DFT results

When CaAgAs (P-62m) is calculated with GGA-PBEsol, the Debye temperature ΘD from the average sound velocity is 320.6 K. As measured, CaAgAs (P-62m) has a Debye temperature of 278 K (single crystal, calorimetric, low-temperature Cp/T fit with T^3 and T^5 terms).